First-principles data

Neutral Sᵢ in monoclinic Pb₇S₂Te₅ in No. 12 (42-atom cell) was studied in PBEsol, where its maximum host-atom displacement Δr_max equals 1.020 angstrom.

the rhombohedral InO₄ScZn(112̄0) surface in No. 160 (8.5 Å film) was studied in PBEsol, where its mean nearest-neighbour (NN) spacing equals 1.991 angstrom, its film thickness t from the outermost nuclear positions equals 6.986 angstrom and its min. internuclear distance equals 1.883 angstrom.

Within LDA, hexagonal NiSe in P63/mmc is found to have a unit-cell parameter a of 3.621 angstrom, a cell length c of 5.041 angstrom, a crystal density of 7.987 g/cc, a mean nearest-neighbour (NN) spacing of 2.441 angstrom and a min. internuclear distance of 2.441 angstrom. Measurements on it find a = 3.661, c = 5.356 Å (hexagonal NiAs type, 293 K, powder X-ray diffraction) and a density of 7.2 g/cm³ (hexagonal, 298 K).

Within PBEsol, the tetragonal ordered Ta₀.₅Nb₀.₅C(110) surface in No. 123 (6.7 Å film) is found to have a surface energy γ of 1.76 J m-2.

Within r2SCAN, P(C) in rhombohedral CHf₂N in No. 166 (6.25% P) is found to have a DOS within ~0.4 eV of EF of 0.197 states/eV per atom.

Within LDA, the (11-20) surface of InGaZnO4 in R3m (8.2 Å film) is found to have a computed energy gap of 1.45 eV. In experiments on bulk InGaZnO4 (R-3m), the band gap is 3.27 eV (powder, optical gap).

Within PBEsol, the hexagonal ScY(112̄0) surface in No. 187 (10.3 Å film) is found to have a mean nearest-neighbour (NN) spacing of 3.231 angstrom, a film thickness t from the outermost nuclear positions of 8.749 angstrom and a min. internuclear distance of 3.175 angstrom.

The (001) surface plane of monoclinic BiS₂ (bismuth disulfide) in No. 12 (13.2 Å film) was studied in WC, where its VBM depth below vacuum equals 4.91 eV.

fluorite MgF2 in Fm-3m was studied in PBE+D3, where its average volume per atom equals 10.5 Å^3/atom. In experiments on MgF2 (P42/mnm), the volume is 10.88 Å³/atom (diffraction).

Within PBE, the orthorhombic ordered Ge₀.₅Si₀.₅O₂(110) surface in No. 20 (15.2 Å film) is found to have a mean nearest-neighbour (NN) spacing of 1.653 angstrom, a film thickness t from the outermost nuclear positions of 14.06 angstrom and a min. internuclear distance of 1.611 angstrom.

Within PBE, C(N) (site 2 of 3) in rhombohedral N₅Sc₄Y in No. 166 (1 in 15) is found to have a substitutional energy of 3.73 eV.

Neutral vanadium on the Fe site in tetragonal FePdV₂ in No. 123 (32-atom cell) was studied in TPSS, where its DOS within ~0.4 eV of EF equals 1.122 states/eV per atom.

Within PBEsol, zinc blende Sn₀.₅Ge₀.₅ is found to have an average volume per atom of 28.5 Å^3/atom.

Within PBEsol, the trigonal CoNiPt(112̄0) surface in No. 156 (6.5 Å film) is found to have a mean nearest-neighbour (NN) spacing of 2.399 angstrom, a film thickness t from the outermost nuclear positions of 5.311 angstrom and a min. internuclear distance of 2.317 angstrom.

Within rev-vdW-DF2, Hf(Sc) in trigonal Ge₂SbScTe₅ in No. 156 (1 in 4) is found to have a substitutional energy of 1.42 eV.

Within HSE06@PBE, the (110) surface of CsKF2 in P4/mmm (11.4 Å film) is found to have a computed energy gap of 6.25 eV.

Within rev-vdW-DF2, the hcp hafnium(101̄0) surface in No. 194 (21.9 Å film) is found to have a computed energy gap of 0.00 eV. When bulk Hf (hcp, P63/mmc) is measured, the band gap is 0 eV (a metal, no gap).

Ge3Si2C in P3m1 was studied in LDA, where its DOS within ~0.4 eV of EF equals 0.112 states/eV per atom.

the α-cristobalite silicon dioxide(001) surface (10.6 Å film) was studied in vdW-DF-cx (remark: doubtful: it includes the strain energy of another functional's geometry), where its surface energy γ equals 2.07 J m-2. In experiments on SiO2 (amorphous), the mean surface energy is 0.259 J/m² (296 K, surface in air, HF solution calorimetry).

Within r2SCAN, a sheet of WSTe in P63mc (1 layer) (remark: doubtful) is found to have an electron affinity χ of 3.00 eV.

Within r2SCAN, cubic Cs₂NbO₆Sb in No. 225 is found to have an electron effective mass m* of 0.32 m₀.

Within SCAN, rhombohedral Bi₂SeTe₂ in No. 166 (remark: doubtful: the gap is so narrow that the bands may be crossed or inverted) is found to have a computed energy gap of 0.10 eV. Experiment gives Bi2SeTe2 (R-3m) a band gap of 0.3 eV (kawazulite, rhombohedral tetradymite-type, single crystal, 295 K, infrared reflectance with Kramers-Kronig analysis).

the monoclinic ordered Sn₀.₅Ge₀.₅O₂(001) surface in No. 14 (10.2 Å film) was studied in HSE06@PBE, where its VBM depth below vacuum equals 8.66 eV.

Neutral Vac(O) (next to 2 Ta) in monoclinic NbO₅Ta in No. 6 (under +1% of biaxial strain in the (001) plane (on the ordered crystal's own axes), 28-atom cell) was studied in PBEsol, where its mean radial displacement of the defect's first coordination shell (positive outward) equals 0.119 angstrom and its maximum host-atom displacement Δr_max equals 0.275 angstrom.

Within revPBE, the (111) surface plane of cubic K₂MoCl₆ (potassium hexachloromolybdate(IV)) in No. 225 (16.8 Å film) is found to have a vacuum work function of 5.02 eV.

tetragonal GeN₈Si₄Zr in No. 82 was studied in LAK (remark: doubtful), where its hole effective mass mh* harmonically averaged over directions equals 2.219 m₀.

Within PBE, a neutral Y vacancy in M'-YTaO4 in P2/c (24-atom cell, from the pure elements) (remark: doubtful) is found to have a ΔEf of 14.19 eV.

A sheet of 2H-WSSe in P63mc (2 layers) was studied in r2SCAN+rVV10 (remark: doubtful), where its electron affinity χ equals 4.71 eV.

Within PET-OMat-S (machine-learned potential), a two-dimensional structure of orthorhombic ordered W₀.₅Mo₀.₅Te₂ in No. 31 (1 layer) (remark: doubtful: it includes the strain energy of another functional's geometry) is found to have a formation energy from the elements of -0.18 eV atom⁻¹.

Within PBEsol, a neutral Si-on-C antisite in 2H-SiC in P63mc (under -0.75% of biaxial strain in the (0001) plane, 36-atom cell) is found to have a mean radial displacement of the defect's first coordination shell (positive outward) of 0.256 angstrom and a maximum host-atom displacement Δr_max of 0.279 angstrom.

A two-dimensional structure of trigonal ordered In₀.₅Ga₀.₅S in No. 164 (1 layer) was studied in r2SCAN+D3(BJ), where its hole effective mass mh* harmonically averaged over directions equals 3.501 m₀.

Within WC, tetragonal Au₂Mg in No. 139 is found to have a DOS within ~0.4 eV of EF of 0.307 states/eV per atom.